Computed values

Compound; Symmetry; Case; Functional; Remark; Result; experiment
intermetallic Co4Fe3Ni; No. 115; -; GGA-PBEsol; -; net magnetization 1.81 μ_B/atom; -
tetragonal AgGaS2; -; Al incorporated on the Ga sublattice (AlGa), 1 of 16 replaced; GGA-PBEsol; -; "calculated widest DOS gap near the Fermi level EF 0.978 eV; calculated HOMO-LUMO energy gap ΔEHL 0.978 eV"; undoped AgGaS2 (chalcopyrite, I-42d): band gap = 2.68 eV
palladium gold tin antimonide (PdAuSn6Sb2); No. 5; (100)-oriented surface, 5.8 Å thick film; r²SCAN; doubtful: the cells may differ in a second way, such as a distortion that only some of them made, so their differences needn't come from the stated change; work function 3.96 eV; -
intermetallic Ba3Au; No. 63; (110)-oriented surface, 8.4 Å thick film; r²SCAN; -; "mean nearest-neighbour (NN) spacing 3.252 Å; distance between the top and bottom atomic planes of the slab 7.356 Å; closest atom–atom distance 3.126 Å"; -
indium tin selenide (InSnSe3); No. 2; (001)-oriented surface, 14.4 Å thick film; GGA-PBEsol; -; "mean nearest-neighbour (NN) spacing 2.650 Å; distance between the top and bottom atomic planes of the slab 13.72 Å; closest atom–atom distance 2.585 Å"; -
rubidium lithium mercury fluoride (RbLiHgF6); No. 149; -; HSE; -; calculated band gap Eg 0.00 eV; -
chalcopyrite ZnSiAs2; I-42d; Mg substituting for Zn, 1 in 10; HSE; -; "unit cell dimension a 5.655 Å; unit cell dimension c 10.93 Å; ⟨dNN⟩ (dopant site, 4-fold coordination) 2.565 Å; volume change per atom 0.817 %"; -
calcium titanium nitride (CaTiN2); No. 59; -; HSE; -; mean atomic volume 13.3 Å³ per atom; volume = 13.41 Å³/atom (293 K, diffraction)
ZnBi2O4; C2/m; -; HSE12s+SOC; -; "calculated minimum vertical band gap 3.495 eV; directional harmonic mean hole mass ⟨1/mh*⟩⁻¹ 1.168 mₑ"; -
intermetallic Fe3Ga2; -; (10-11)-oriented film, t ≈ 8 Å, outermost Fe atoms replaced with Mo; GGA-PBEsol; -; work function 4.52 eV; -
anti-ReO3-type Na3N; -; -; vdW-DF3-opt2; -; density of states within about 0.4 eV of the Fermi energy 0.678 states/eV per atom; -
uranium vanadium oxide (UV2O6); No. 162; In incorporated on the vanadium sublattice (In_V), 1 of 6 replaced; GGA-PBEsol; -; "total spin moment ms of the cell 10 μB; largest on-site spin moment 1.055 μB"; -